Computed values

intermetallic UNi₄Zn in F4̄3m by DFT (r2SCAN) => largest site-resolved magnetic moment 1.53 Bohr magnetons, saturation magnetic polarisation J_s 0.00 T, magnitude of the spin polarisation of the Fermi-level density of states 0.00 %, energy by which FM order is favored over the best competing order -26 meV per magnetic atom
NbFeB₃ (niobium iron boride) in Cmcm by DFT (r2SCAN) => largest site-resolved magnetic moment 1.82 Bohr magnetons, saturation magnetic polarisation J_s 0.00 T, magnitude of the spin polarisation of the Fermi-level density of states 0.00 %, energy by which FM order is favored over the best competing order -53 meV per magnetic atom
intermetallic Fe₅Zn₃ in Cmmm by DFT (r2SCAN) (remark: the magnetic order is undecided) => largest site-resolved magnetic moment 2.85 Bohr magnetons, saturation magnetic polarisation J_s 1.57 T, magnitude of the spin polarisation of the Fermi-level density of states 42 %, energy by which FM order is favored over the best competing order 0.0 meV per magnetic atom
CaMnO3 in Pnma by r2SCAN+U => largest site-resolved magnetic moment 2.53 Bohr magnetons, saturation magnetic polarisation J_s 0.00 T, energy by which FM order is favored over the best competing order -19.9 meV per magnetic atom [measured: ordered moment 2.75 μB (orthorhombic perovskite, for Mn)]
Fe5Pt3 in Cmmm by DFT (r2SCAN) => largest site-resolved magnetic moment 3.22 Bohr magnetons, saturation magnetic polarisation J_s 1.77 T, magnitude of the spin polarisation of the Fermi-level density of states 54 %, energy by which FM order is favored over the best competing order 91 meV per magnetic atom
orthoferrite FeO₃Tb by r2SCAN+U (remark: 4f moments left out) => largest site-resolved magnetic moment 3.93 Bohr magnetons, saturation magnetic polarisation J_s 0.00 T, energy by which FM order is favored over the best competing order -210 meV per magnetic atom [measured: ordered moment 8.6 μB (for Tb, 1.5 K), saturation magnetisation 0.0137 T (orthorhombically distorted perovskite)]
Li3GdP2 in P-3m1 by DFT (r2SCAN) (remark: the magnetic order is undecided) => largest site-resolved magnetic moment 7.01 Bohr magnetons, saturation magnetic polarisation J_s 0.00 T, energy by which FM order is favored over the best competing order 0.0 meV per magnetic atom
MnFe14Co in R3m by DFT (r2SCAN) => largest site-resolved magnetic moment 3.33 Bohr magnetons, saturation magnetic polarisation J_s 2.61 T, magnitude of the spin polarisation of the Fermi-level density of states 64 %, energy by which FM order is favored over the best competing order 5 meV per magnetic atom
BiMg₂FeO₆ (bismuth magnesium iron oxide) in R3 by r2SCAN+rVV10 => largest site-resolved magnetic moment 3.84 Bohr magnetons, saturation magnetic polarisation J_s 0.00 T, energy by which FM order is favored over the best competing order -26 meV per magnetic atom
Sc32MnSb31 in Im-3m by DFT (r2SCAN) => largest site-resolved magnetic moment 4.35 Bohr magnetons, saturation magnetic polarisation J_s 0.12 T, magnitude of the spin polarisation of the Fermi-level density of states 48 %
L12 FeNi3 in Pm-3m by DFT (r2SCAN) => largest site-resolved magnetic moment 3.19 Bohr magnetons, saturation magnetic polarisation J_s 1.43 T, magnitude of the spin polarisation of the Fermi-level density of states 58 %, energy by which FM order is favored over the best competing order 101 meV per magnetic atom [measured: ordered moment 2.97 μB (for Fe, neutron diffraction), saturation magnetisation 1.257 T (Cu3Au type, ordered, approximate)]
Lu₃SnO (lutetium tin oxide) in Pm3̄m by DFT (r2SCAN) (remark: the magnetic order is undecided) => largest site-resolved magnetic moment 0.03 Bohr magnetons, saturation magnetic polarisation J_s 0.05 T, magnitude of the spin polarisation of the Fermi-level density of states 3 %
ZrFe₅Si₃ (zirconium iron silicide) in Pnma by DFT (r2SCAN) => largest site-resolved magnetic moment 2.52 Bohr magnetons, saturation magnetic polarisation J_s 0.33 T, magnitude of the spin polarisation of the Fermi-level density of states 4 %, energy by which FM order is favored over the best competing order -18 meV per magnetic atom
As₈In₇MnS₃₂ in I4̄ by r2SCANh (remark: the magnetic order is undecided) => largest site-resolved magnetic moment 3.75 Bohr magnetons, saturation magnetic polarisation J_s 0.04 T
intermetallic Ba₂Ni₂Zn in R3̄m by DFT (r2SCAN) (remark: the magnetic order is undecided) => largest site-resolved magnetic moment 0.09 Bohr magnetons, saturation magnetic polarisation J_s 0.08 T, magnitude of the spin polarisation of the Fermi-level density of states 6 %
La₃₆TaW₅O₇₂ (lanthanum tantalum tungsten oxide) in P1̄ by DFT (r2SCAN) (remark: the magnetic order is undecided) => largest site-resolved magnetic moment 0.03 Bohr magnetons, saturation magnetic polarisation J_s 0.01 T, magnitude of the spin polarisation of the Fermi-level density of states 51 %
intermetallic Ni₃In in Pm3̄m by DFT (r2SCAN) => largest site-resolved magnetic moment 0.37 Bohr magnetons, saturation magnetic polarisation J_s 0.22 T, magnitude of the spin polarisation of the Fermi-level density of states 64 %, energy by which FM order is favored over the best competing order 26 meV per magnetic atom
intermetallic YFe₂ in P6₃/mmc by DFT (r2SCAN) => largest site-resolved magnetic moment 2.66 Bohr magnetons, saturation magnetic polarisation J_s 0.89 T, magnitude of the spin polarisation of the Fermi-level density of states 65 %, energy by which FM order is favored over the best competing order 16 meV per magnetic atom [measured: YFe2 (cubic, Fd-3m): ordered moment 1.77 μB (for Fe, from net magnetization and neutron Y moment); YFe2 (phase not stated): saturation moment per atom 1 μB (crystalline compound, not amorphous)]
Ge₁₆MoO₄₈Sn₇ in P1 by DFT (r2SCAN) (remark: the magnetic order is undecided) => largest site-resolved magnetic moment 0.99 Bohr magnetons, saturation magnetic polarisation J_s 0.02 T, energy by which FM order is favored over the best competing order 0.0 meV per magnetic atom
Ca₆VO₈ (calcium vanadium oxide) in Fm3̄m by DFT (r2SCAN) (remark: the magnetic order is undecided) => largest site-resolved magnetic moment 0.79 Bohr magnetons, saturation magnetic polarisation J_s 0.00 T, energy by which FM order is favored over the best competing order -1 meV per magnetic atom
La₂₄MgTi₇O₄₈ (lanthanum magnesium titanium oxide) in Cm by hybrid DFT (HSE06) (remark: the magnetic order is undecided) => largest site-resolved magnetic moment 0.76 Bohr magnetons, saturation magnetic polarisation J_s 0.05 T, energy by which FM order is favored over the best competing order 0.0 meV per magnetic atom
Ag2MgMnO4 in P2/m by r2SCAN+U => largest site-resolved magnetic moment 2.69 Bohr magnetons, saturation magnetic polarisation J_s 0.00 T, energy by which FM order is favored over the best competing order -3 meV per magnetic atom
NiSnO₃ (nickel tin oxide) in R3c by r2SCAN+U => largest site-resolved magnetic moment 1.68 Bohr magnetons, saturation magnetic polarisation J_s 0.00 T, energy by which FM order is favored over the best competing order -17 meV per magnetic atom
CoAl₂O₄ (cobalt aluminum oxide) in Fd3̄m by r2SCANh => largest site-resolved magnetic moment 2.48 Bohr magnetons, saturation magnetic polarisation J_s 0.00 T, energy by which FM order is favored over the best competing order -13 meV per magnetic atom [measured: ordered moment 2.4 μB (spinel, powder, for Co, 1.6 K, zero-field 59Co NMR with measured hyperfine coupling)]